DFT results

PET-OMAD-S (machine-learned potential) gives tetragonal Hf2AgCd (space group P4mm) (biaxial ε∥ = +3%, (001) plane) a volume of 20 Å³ per atom.

PET-OMAD-S (machine-learned potential) gives alpha-Si3N4 (space group P31c) (-1.5% biaxial strain in the (11-20) plane) a volume of 10 Å³ per atom. Experimentally, unstrained Si3N4 (P31c) has a volume of 10.49 Å³/atom (diffraction).

DFT-PBE predicts that face-centered cubic palladium has a volume of 15 Å³ per atom. Experimentally, Pd (Fm-3m) has a volume of 14.75 Å³/atom (diffraction).

DFT-r2SCAN predicts that orthorhombic InBi (indium bismuthide) (space group Pmmn) has a volume of 30 Å³ per atom. Experimentally, InBi (P4/nmm) has a volume of 29.88 Å³/atom (diffraction).

PET-OMat-S+D3(BJ) (machine-learned potential) gives trigonal K3RbCr2O8 (space group P-3m1) a volume of 19 Å³ per atom.

rev-vdW-DF2 gives tetragonal BiVO4 (bismuth vanadate) (space group P-4m2) (remark: doubtful) a volume of 12 Å³ per atom. Experimentally, BiVO4 (Pbcn) has a volume of 13.44 Å³/atom (diffraction).

SevenNet-l3i5+D3(BJ) (machine-learned potential) predicts that 2H-tungsten disulfide (space group P63/mmc) (under uniaxial strain of -1.5% in the [11-20] direction) has a volume of 17 Å³ per atom. Experiment gives unstrained WS2 (P63/mmc) a volume of 17.68 Å³/atom (diffraction).

SevenNet-l3i5 (machine-learned potential) gives PbTiO2Te (space group P4mm) a volume of 20 Å³ per atom.

DFT-r2SCAN predicts that SnPb3S4 (space group Cmmm) (at 4 GPa) has a volume of 24 Å³ per atom.

PET-MAD-S 1.6 (machine-learned potential) gives orthorhombic WMo2Si6 (space group C222) (under uniaxial strain of +2% in the [100] direction) a volume of 13 Å³ per atom.

EAM (force field) predicts that L12 AlFe3 has a volume of 13 Å³ per atom.

SevenNet-0 (machine-learned potential) gives Cu2GaScO4 (space group P-3m1) a volume of 12 Å³ per atom.

DFT-PBE gives hexagonal MgS (magnesium sulfide) (space group P63mc) a volume of 23 Å³ per atom. Experiment gives MgS (Fm-3m) a volume of 17.61 Å³/atom (diffraction).

LAK predicts that cubic AgCuPdSb (space group F-43m) has a volume of 18 Å³ per atom.

DFT-PBEsol predicts that zincblende SnGe has a volume of 29 Å³ per atom.

PET-OMat-S (machine-learned potential) gives orthorhombic nickel germanide (biaxial ε∥ = -1.6%, (100) plane) a volume of 13 Å³ per atom. In the lab, unstrained NiGe (Pnma) shows a volume of 13.40 Å³/atom (diffraction).

rigid-ion Morse (force field) gives tetragonal Ba2SrSn3O9 (space group P4/mmm) a volume of 14 Å³ per atom.

PET-OMAD-S (machine-learned potential) gives hexagonal MoN (molybdenum mononitride) (space group P63/mmc) (biaxial ε∥ = -1%, (0001) plane) a volume of 10 Å³ per atom. Experimentally, unstrained MoN (P63mc) has a volume of 10.01 Å³/atom (diffraction).

PET-OMAD-S (machine-learned potential) predicts that monoclinic Hg4Te2SeS (space group Cm) has a volume of 33 Å³ per atom.

MACE-MPA-0 (machine-learned potential) gives tetragonal MoGeSi (space group P4/mmm) (biaxial ε∥ = +0.75%, (001) plane) a volume of 15 Å³ per atom.

DFT-r2SCAN predicts that fluorite-type PtSn2 has a volume of 23 Å³ per atom. Experimentally, PtSn2 (Fm-3m) has a volume of 22.19 Å³/atom (diffraction).

DFT (LDA) gives orthorhombic CaSrHf2O6 (space group Amm2) a volume of 13 Å³ per atom.

PET-OMAD-S (machine-learned potential) predicts that rhombohedral GaAlO3 (space group R-3) has a volume of 9 Å³ per atom.

PET-OMat-S (machine-learned potential) predicts that MnP-type PtGe (space group Pnma) has a volume of 17 Å³ per atom. As measured, it has a volume of 16.08 Å³/atom (diffraction).

MACE-MPA-0 (machine-learned potential) gives Mg2Zn3O5 (space group Imm2) (+1% biaxial strain in the (001) plane) a volume of 12 Å³ per atom.

DFT (LDA) gives monoclinic BiBr (bismuth monobromide) (space group C2/m) a volume of 33 Å³ per atom.

DFT-PBEsol gives rhombohedral ScInN2 (space group R-3m) a volume of 12 Å³ per atom.

MACE-MPA-0 (machine-learned potential) predicts that tetragonal MgZnO2 (space group I-42d) has a volume of 12 Å³ per atom.

PET-MAD-S 1.6 (machine-learned potential) predicts that monoclinic HfSiC2 (space group Cm) (biaxial ε∥ = -1%, (001) plane) has a volume of 12 Å³ per atom.

DFT-PBE predicts that ZrNb3Si2Ge2 (space group Pmm2) (at 12 GPa) has a volume of 16 Å³ per atom.

DFT-PBEsol predicts that orthorhombic CdIn2S4 (cadmium indium sulfide) (space group Aem2) has a volume of 25 Å³ per atom. In experiments on CdIn2S4 (Fd-3m), the volume is 22.48 Å³/atom (diffraction).

DFT-r2SCAN gives tetragonal AlPO4 (aluminum phosphate) (space group I-4) (biaxial ε∥ = +2%, (001) plane) a volume of 16 Å³ per atom. Experiment gives unstrained AlPO4 (I-4) a volume of 12.94 Å³/atom (diffraction).